Computed values

Compound; Symmetry; Method; Cell volume per atom [Å³ per atom]; experiment
BaI2; Fm-3m; r2SCANh; 48.0; BaI2 (Pnma): volume = 42.18 Å³/atom (diffraction)
NbReO6; P-1; r2SCAN+rVV10; 13.4; -
WOsIr; Pnma; r²SCAN; 14.6; -
Ti3B2N2; R-3m; PBE; 9.2; -